{"compound": "SnGe2C3", "space_group": "Cm", "method": "revPBE", "remark": "doubtful", "electron effective mass m* [m_e]": 0.32}
{"compound": "CdMn3Te4", "space_group": "P-3m1", "method": "r2SCAN", "remark": "not the ground state", "total magnetic moment per atom [Bohr magnetons per atom]": 1.8}
{"compound": "monoclinic NiRu₂Co", "space_group": "Cm", "method": "SevenNet-l3i5 (machine-learned potential)", "remark": "without LO-TO splitting", "highest optical phonon frequency at Γ [cm^-1]": 275}
{"compound": "rhombohedral Ga₂Li₃", "space_group": "R3̄m", "method": "r2SCAN", "remark": "doubtful", "volume per atom [Å3/atom]": 15, "observed": "volume = 15.30 Å³/atom (diffraction)"}